First-principles data

When hafnium disulphide (P21/c, No. 14) is calculated with r²SCAN, the lowest zone-center optical phonon frequency (negative if imaginary) is 73.71 cm⁻¹.
When NaCl-type lanthanum bismuthide is calculated with RPBE, the calculated electronic band gap is 0.0 eV. Measurements on LaBi (Fm-3m) find a band gap of 0 eV (NaCl type, a metal, no gap).
When CdNiO2 (Fd-3m) is calculated with r²SCAN, the maximum atom-resolved spin moment is 1.648 μ_B.
We ran PBE0@PBE on WAu2S4 (P-42m, No. 111) and found that its calculated electronic band gap is 2.0 eV.
When Zn2SiGeP4 (Pc, No. 7) ((010) in-plane biaxial strain of +2.4%) is calculated with PBEsol, the V/N is 20 A^3/atom.
We ran PET-MAD-S 1.6 (machine-learned potential) on NaInS (Pma2, No. 28) (remark: doubtful: it includes the strain energy of another functional's geometry) and found that its formation energy from the elements is -0.8 eV atom⁻¹.
We ran PBE+D3 on SnTeClI (Cm, No. 8) (remark: doubtful: it includes the strain energy of another functional's geometry) and found that its formation energy from the elements is -0.4 eV atom⁻¹.
We ran LDA on SnSr2GeF8 (P4mm, No. 99) and found that its electron band mass is 0.73 m0.
We ran PBEsol on nickel monoxide (R-3m, No. 166) (sheared by +5.4% between the [1-100] and [0001] axes) and found that its average nearest-neighbour interatomic distance is 2.034 Å, its minimum first-shell distance around O is 2.034 Å and its distance from O to its farthest first-shell neighbor is 2.112 Å.
We ran LDA on ZnSiN2 (R3m) (+2.4% biaxial strain in the (0001) plane) and found that its calculated E_g (direct) is 0.575 eV.
We ran HSE06@PBE on B1 cesium fluoride and found that its calculated E_g (direct) is 7.727 eV.
When high tridymite (silicon dioxide) (uniaxially strained by -1% along [1-100]) is calculated with PBEsol, the average transverse strain is 0.334 %.
When Zn5CuO6 (P-4m2, No. 115) is calculated with SevenNet-l3i5 (machine-learned potential), the lowest zone-center optical phonon frequency (negative if imaginary) is 60.28 cm⁻¹.
When Ru2CaSrO6 (I-42m, No. 121) is calculated with LDA, the average DOS within approximately ±0.2 eV of the Fermi level is 0.718 states/eV per atom, the degree of spin polarisation around E_F is -16.01 % and the maximum atom-resolved spin moment is 0.960 μ_B.
When AlB7N8 (Cmm2, No. 35) (uniaxially strained by -1.5% along [100]) is calculated with PBE+D3(BJ), the distance from Al to its farthest first-shell neighbor is 1.695 Å and the average transverse strain is 0.233 %.
We ran PBE on a 2D sheet of iron monotelluride and found that its maximum atom-resolved spin moment is 1.875 μ_B.
When a 2D sheet of tungsten disulphide (uniaxially strained in-plane by +0.5%, normal to a shortest lattice vector) is calculated with GFN1-xTB (tight binding), the strain energy is 0.258 meV atom⁻¹ and the uniaxial stress as force per unit width (positive for tension) is 0.551 N/m.
We ran r²SCAN on SnCdSiGeO7 (P1, No. 1) and found that its calculated E_g (direct) is 3.226 eV.
When CoRu2 (C2/c, No. 15) is calculated with optB88-vdW, the formation energy from the elements is 0.1 eV atom⁻¹.
When InCu (P3m1, No. 156) is calculated with PBEsol, the lattice parameter along the a axis is 3.109 Å, the c-axis length is 8.575 Å, the density ρ is 8.254 g cm⁻³, the average nearest-neighbour interatomic distance is 2.590 Å and the shortest interatomic distance involving Cu is 2.449 Å.
We ran PBE0@PBE on Pb2SbBr (P3m1, No. 156) (biaxially strained by +1.5% in the (0001) plane, cell otherwise fixed) and found that its calculated electronic band gap is 1.2 eV.
When Zn4As2S (P3m1) is calculated with SevenNet-0 (machine-learned potential), the formation energy from the elements is -0.2 eV atom⁻¹.
When GaY3N4 (Cmmm, No. 65) (in the Y3InN4 lattice) is calculated with PBEsol, the Hill-averaged shear modulus G_H is 62.93 GPa, the modulus of elasticity (Hill average) is 163.5 GPa, the ν_H is 0.299, the v_L (polycrystal) is 6.121 km/s and the polycrystalline transverse sound velocity is 3.277 km/s.
When ferroelectric orthorhombic zirconium oxide (pressurized to 7.5 GPa) is calculated with r²SCAN, the lattice parameter along the a axis is 5.232 Å, the cell parameter along the b axis is 5.024 Å, the c-axis length is 5.035 Å, the density ρ is 6.184 g cm⁻³ and the average nearest-neighbour interatomic distance is 2.056 Å. In the lab, ZrO2 (Pca21) shows a = 5.26, b = 5.068, c = 5.077 Å (diffraction, on the paper's own axes). In the lab, ZrO2 (phase not stated) at ambient pressure shows a density of 6.1 g/cm³ (structural zirconia ceramic).